First-principles data

MgZrTe2 in P63/mmc, at 1 GPa by r²SCAN -> calculated smallest direct gap 0.647 eV
BaSbO₃ in C2/m, #12 by LDA -> calculated smallest direct gap 1.390 eV; vs measured: BaSbO3 (breathing-distorted cubic perovskite, Fm-3m): smallest direct gap 2.54 eV (powder, 300 K, diffuse reflectance spectroscopy)
SrPbSn₂O₆ in I4̄2m, #121, +3% biaxial strain parallel to (100), zero out-of-plane strain by HSE06 -> calculated smallest direct gap 2.933 eV, median energy of the optical transitions 8.416 eV, energy relative to the unstrained cell 26.33 meV/atom, mean in-plane stress, positive in tension 10.13 GPa
LuYO₄ in Cm, #8 by HSE06 -> calculated smallest direct gap 5.939 eV, hole mass (harmonic mean over directions) 1.835 m_e
Sr4Ga6O12S in I-43m by LDA -> calculated smallest direct gap 2.387 eV
Na₂H₁₁PO₈ in Pmn2₁, #31, ε_[100] = +1.5%, uniaxial by OFR2 -> calculated smallest direct gap 5.377 eV
C2H3AuClN in P21/m by DD-PBE0 -> calculated smallest direct gap 5.685 eV, median energy of the optical transitions 10.73 eV
Y₂C₃N₆ in C2/m, #12, ε_[010] = +2%, uniaxial by HSE06 -> calculated smallest direct gap 3.832 eV, energy relative to the unstrained cell 1.488 meV/atom, uniaxial stress, positive in tension 2.066 GPa
LiNbRuSi in F4̄3m, #216 by evGW0@r2SCAN -> calculated smallest direct gap 1.818 eV
Ba₃CaAg₄Se₂Te₂F₄ in I4mm, #107, +1.6% (001) biaxial strain by HSE06 -> calculated smallest direct gap 1.923 eV, energy relative to the unstrained cell 1.945 meV/atom, mean in-plane stress, positive in tension 0.936 GPa
Cd₃ZnS₃Te in P3m1, #156, +2% axial strain along [112̄0] at fixed cross-section by r²SCAN (remark: doubtful: the gap is so narrow that the bands may be crossed or inverted) -> calculated smallest direct gap 0.137 eV
AuPF6 in Fm-3m by DSH -> calculated smallest direct gap 7.006 eV
KNa2YCl6 in R3, +3% biaxial strain in the (0001) plane, other dimensions held by HSE06 -> calculated smallest direct gap 6.636 eV, energy relative to the unstrained cell 5.588 meV/atom, mean in-plane stress, positive in tension 1.140 GPa
Cs₂TlCl₅ in I4mm, #107, ε_[110] = +0.75%, uniaxial by LDA -> calculated smallest direct gap 1.914 eV
YScAl₂N₄ in I4̄m2, #119 by HSE06 -> calculated smallest direct gap 2.119 eV, hole mass (harmonic mean over directions) 0.424 m_e
NiAs-type magnesium sulfide by GW (G0W0 from PBE) -> calculated smallest direct gap 5.015 eV
Sn₃Bi₆Te₁₁Se in Cm, #8 by optB88-vdW -> calculated smallest direct gap 0.534 eV
SnClI in Pnma, #62, ε_[010] = -0.5%, uniaxial by HSE06@PBE -> calculated smallest direct gap 3.130 eV
zinc gallium selenide in Fd3̄m, #227 by PBEsol -> calculated smallest direct gap 0.551 eV; vs measured: ZnGa2Se4 (defective stannite, I-42m): band gap 2.44 eV (single crystal, 0 K, temperature-dependent optical absorption)
C₇H₉NO₂S in P1, #1, -0.75% (100) biaxial strain by rVV10 (remark: doubtful: the cell isn't fully relaxed) -> calculated smallest direct gap 3.933 eV
hexaiodobenzene in P2₁/c, #14 by TPSSh -> calculated smallest direct gap 1.958 eV
CuGa₂PSe₂ in I4̄m2, #119, in the CuGa₂AsSe₂ lattice by AM05 (remark: doubtful: the gap is so narrow that the bands may be crossed or inverted) -> calculated smallest direct gap 0.015 eV
Sc₂S₂Se in R3̄m, #166 by HSE06+D3 -> calculated smallest direct gap 3.341 eV, shear modulus (Hill average) 17.30 GPa, Young's modulus (Hill average) 43.87 GPa, elastic constant C11 113.9 GPa, elastic constant C12 29.98 GPa, elastic constant C13 8.09 GPa
Ge9Si in I-4 by r²SCAN -> calculated smallest direct gap 0.674 eV
sodium chloride in R3m, #160, -3% (112̄0) biaxial strain by PBEsol+D3 -> calculated smallest direct gap 4.845 eV; vs measured: unstrained NaCl (rock-salt, Fm-3m): band gap 8.5 eV (approximate)
SrIn₂SnO₆ in R3̄, #148 by HSE06 -> calculated smallest direct gap 3.918 eV
BaSc2Te4O12 in P-1 by r²SCAN -> calculated smallest direct gap 4.003 eV
carbonyl sulfide in R3m, #160, at 3 GPa by r2SCAN+rVV10 -> calculated smallest direct gap 4.674 eV
Mg3HgSe2Te2 in Amm2 by sX-LDA -> calculated smallest direct gap 1.384 eV, median energy of the optical transitions 5.562 eV
LiH in P63/mmc by PBEsol -> calculated smallest direct gap 2.828 eV
ZrMo2S8 in P-3m1 by r2SCAN+D3(BJ) -> calculated smallest direct gap 0.810 eV
O3-sodium cobalt oxide in R3̄m, #166 by HSE03 -> calculated smallest direct gap 3.928 eV